Within r2SCAN+rVV10, NiPd5Ta4 (space group Cmmm, orthorhombic) is found to have a calculated energy band gap of 0.00 eV.
Within HSE, CaSn4 (space group I4/mmm, tetragonal) (remark: without LO-TO splitting) is found to have a highest phonon wavenumber at q = 0 (without LO–TO splitting) of 130 cm-1.
R-diniobium pentoxide (+1% [010] uniaxial strain) was studied in MACE-MPA-0+D3(BJ) (machine-learned potential), where its energy relative to the unstrained structure equals 0.804 meV per atom and its axial stress under uniaxial loading (tensile positive) equals 1.757 GPa.
AlCa3 (space group Pm-3m, cubic) was studied in DFT-LDA, where its min. optical phonon freq. at Γ (imag. as negative) equals 112.3 cm-1.
Within rVV10, hafnium(IV) telluride (space group P63mc, hexagonal) is found to have a density of states N(E) averaged over approximately E_F ± 0.2 eV of 0.276 states/eV per atom.
At2Cs2K2O (space group I4/mmm, tetragonal) was studied in DFT-LDA, where its enthalpy of formation equals -1.46 eV per atom.
Within GGA-PBEsol, MgNbRh2 (space group P4/mmm) is found to have a direction-averaged resistivity scaling figure of merit (ρ_0λ) of 8.138 10⁻¹⁶ Ω m², a ρλ perpendicular to the c-axis of 9.094 10⁻¹⁶ Ω m², a ρλ product along [001] of 6.725 10⁻¹⁶ Ω m², a ν_VRH of 0.344, an aggregate compressional wave velocity V_P of 4.936 km s⁻¹ and a transverse sound velocity v_t of the polycrystalline aggregate of 2.406 km s⁻¹.
Within r2SCAN+D4, BiSbTe3 (space group P2/m, monoclinic) (under an applied pressure of 0.5 GPa) is found to have a cell volume per atom of 33.6 Å³/atom.
Within r²SCAN, BaSnV2O8 (space group P-3m1) (remark: without LO-TO splitting) is found to have a highest phonon wavenumber at q = 0 (without LO–TO splitting) of 983 cm-1.
CuPS3 (space group P42/mnm) was studied in HSE, where its calculated energy band gap equals 2.26 eV. Experimentally, CuPS3 (P42/mnm) has a band gap of 2.2 eV (298 K, UV-vis diffuse reflectance).
InRu3Ti4 (space group P4/mmm, tetragonal) was studied in r2SCAN+rVV10 (remark: doubtful: it includes the strain energy of another functional's geometry), where its enthalpy of formation equals -0.57 eV per atom.
potassium hexafluorotantalate(V) (space group R-3, rhombohedral) was studied in r2SCAN+rVV10, where its calculated direct gap E_g,dir equals 7.263 eV.
Within GGA-PBEsol, HfN2Sc2 (space group Immm, orthorhombic) is found to have a cell volume per atom of 13.6 Å³/atom.
Within HSE, ordered Cd0.2Hg0.8S0.4Se0.6 (space group Imm2, orthorhombic) is found to have a calculated direct gap E_g,dir of 0.298 eV and a directionally averaged hole effective mass (harmonic mean) of 0.093 m_0.
Within LDA+SOC, Sn2S3Se (space group Ima2) (-2% biaxial strain in the (001) plane) is found to have a calculated energy band gap of 0.53 eV.
B2 InPd (+1% isotropic strain within the (111) plane) was studied in r²SCAN, where its cell volume per atom equals 17.6 Å³/atom.